First-principles data

DFT (r2SCAN) predicts that FeLa2LiO6 (R-3, #148) has a volume of 11.2 Å³/atom.
r2SCAN+rVV10 gives AsSe3Tl3 (R3m, #160) a volume of 28.8 Å³/atom. Experiment gives it a volume of 28.50 Å³/atom (diffraction).
DFT-PBEsol gives C5Ti8 (R-3m, #166) a volume of 12.1 Å³/atom.
DFT (r2SCAN) gives AuInMg (P-62m, #189) a volume of 20.1 Å³/atom.
DFT (r2SCAN) gives half-Heusler MnCoSb (F-43m) a volume of 16.7 Å³/atom.
DFT (r2SCAN) gives AgAl2Sc (P4/mmm, #123) a volume of 17.6 Å³/atom.
r2SCAN+rVV10 predicts that As2Sn2Te5 (P-3m1, #164) has a volume of 29.4 Å³/atom.
r2SCAN+rVV10 predicts that Bi2In2Se5 (P-3m1) has a volume of 29.4 Å³/atom.
hybrid DFT (HSE06) gives Ga2Al2GeO8 (C2/m) a volume of 10.2 Å³/atom.
r2SCAN+rVV10 predicts that GeMgN2 (I-42d, #122) has a volume of 11.7 Å³/atom.
DFT (r2SCAN) predicts that B2MnW2 (P4/mbm, #127) has a volume of 10.6 Å³/atom. Experimentally, it has a volume of 10.58 Å³/atom (diffraction).
DFT (r2SCAN) predicts that O13Ta2Te4 (Pc, #7) has a volume of 14.8 Å³/atom.
rev-vdW-DF2 predicts that Sc3Te4 (R3m, #160) has a volume of 28.4 Å³/atom.
DFT (r2SCAN) predicts that Fe2NZr4 (Fd-3m, #227) has a volume of 16.4 Å³/atom.
DFT (r2SCAN) gives IrLa2O6 (P2_1/c, #14) a volume of 14.7 Å³/atom.
DFT (r2SCAN) predicts that Pd12W (Im-3, #204) has a volume of 15.5 Å³/atom.